DFT results

* LaY2Sn (P4mm): DFT-LDA average volume per atom 28.3 Å3/atom
* Au2Al2Se3Te (C2), at 4 GPa: PET-OMAD-S (machine-learned potential) average volume per atom 22.2 Å3/atom
* InGa2As2P (Cm): HSE06 hybrid DFT average volume per atom 23.9 Å3/atom
* SnGeO4 (Cmmm), -1.5% biaxial strain in the (001) plane: AM05 average volume per atom 10.9 Å3/atom
* In2Au3As5 (R3m): r2SCAN meta-GGA average volume per atom 25.7 Å3/atom
* ScInS2 (R-3m): r2SCAN meta-GGA average volume per atom 22.7 Å3/atom
* Zr4CdSiC2 (P-6m2): DFT (PBEsol) average volume per atom 16.8 Å3/atom
* SiGe5P8 (Cc): r2SCAN meta-GGA average volume per atom 21.8 Å3/atom
* Cd3SnSeTe3 (R3m): PET-OMAD-S (machine-learned potential) average volume per atom 34.6 Å3/atom
* YLa2Ga3 (P4/mmm): HSE06 hybrid DFT average volume per atom 25.4 Å3/atom
* AgNCO (P21/m), -1% biaxial strain in the (001) plane: rVV10 average volume per atom 14.9 Å3/atom [lab value: unstrained AgNCO (P21/m): volume = 14.89 Å³/atom (diffraction)]
* Ti3Ir2PtAl3 (P-62m): HSE06 hybrid DFT average volume per atom 15.2 Å3/atom
* NiAgGaAl (F-43m): r2SCAN meta-GGA average volume per atom 14.0 Å3/atom
* Zr2As (I4/mmm), -1% uniaxial strain along [001]: PET-OMAD-S (machine-learned potential) average volume per atom 19.1 Å3/atom
* Cd2Br3Cl3 (C2), at 0.5 GPa: r2SCAN meta-GGA average volume per atom 30.5 Å3/atom
* HfIr5Al4 (P4/mmm): r2SCAN+SOC average volume per atom 14.1 Å3/atom
* MgHg3Se3Te (P3m1): MACE-MPA-0 (machine-learned potential) average volume per atom 31.5 Å3/atom
* Mg2CdZnO4 (P-4m2), +2% biaxial strain in the (001) plane: MACE-MPA-0 (machine-learned potential) average volume per atom 13.4 Å3/atom
* zinc oxide (F-43m), -2.4% uniaxial strain along [110]: DFT (PBEsol) average volume per atom 11.7 Å3/atom [lab value: unstrained ZnO (P63mc): volume = 11.90 Å³/atom (293 K, diffraction)]
* alpha2-Ti3Ga: HSE06 hybrid DFT average volume per atom 16.1 Å3/atom [lab value: volume = 16.54 Å³/atom (diffraction)]
* Rb2CdO2 (Ibam): DFT (PBEsol) average volume per atom 20.9 Å3/atom
* Mg3HgSe2Te2 (P3m1): AM05 average volume per atom 30.4 Å3/atom
* Co4N (Pm-3m): vdW-DF2 average volume per atom 11.1 Å3/atom
* AlCu (P6/mmm), -2.4% uniaxial strain along [1-100]: r2SCAN meta-GGA average volume per atom 14.8 Å3/atom [lab value: unstrained AlCu (C2/m): volume = 14.03 Å³/atom (diffraction)]